First-principles data

In experiments on ThAu2 (P6/mmm), the volume is 22.06 Å³/atom (diffraction). Calculations on ThAu2 in P6/mmm, No. 191 with r2SCAN yield a mean atomic volume of 22.7 Å3/atom.

Calculations on RbCeSn2Br8 in P-1, No. 2 with r2SCAN+U yield a mean atomic volume of 39.0 Å3/atom.

With r2SCAN, we obtain for BaLu2F8 in C2/m a mean atomic volume of 13.5 Å3/atom.

With r2SCAN, we obtain for Li4RhPdTl2 in P-4m2 a mean atomic volume of 16.2 Å3/atom.

Calculations on BaMnTcO6 in P312, No. 149 with r2SCAN+U yield a mean atomic volume of 14.3 Å3/atom.

Calculations on LiMnV(PO4)2F2 in P1, No. 1 with r2SCAN+U yield a mean atomic volume of 11.4 Å3/atom.

With r2SCAN, we obtain for Ce2UOs3 in R-3m a mean atomic volume of 19.7 Å3/atom.

Calculations on CaSn4Se6 in P1 with r2SCAN+rVV10 yield a mean atomic volume of 28.5 Å3/atom.

Calculations on CsPmSiO4 in P21/m, No. 11 with r2SCAN yield a mean atomic volume of 17.9 Å3/atom.

With r2SCAN, we obtain for NpAsP in P4/nmm, No. 129 a mean atomic volume of 20.7 Å3/atom.

Measurements on NaMo2O2(PO4)(P2O7) (P21/c) find a volume of 12.98 Å³/atom (diffraction). Calculations on NaMo2O2(PO4)(P2O7) in P21/c with r2SCAN+U yield a mean atomic volume of 13.1 Å3/atom.

With r2SCAN, we obtain for CaLaZn4 in Immm a mean atomic volume of 22.3 Å3/atom.

With r2SCAN+rVV10, we obtain for Fr4Ca3Cl10 in I4/mmm a mean atomic volume of 33.1 Å3/atom.

Calculations on Li4GaSbO6 in C2 with r2SCAN yield a mean atomic volume of 9.2 Å3/atom.

Calculations on Hf4C2SbTe in P-6m2, No. 187 with r2SCAN yield a mean atomic volume of 17.5 Å3/atom.

Calculations on CrNi5Cu2 in I4/mmm, No. 139 with r2SCAN yield a mean atomic volume of 10.9 Å3/atom.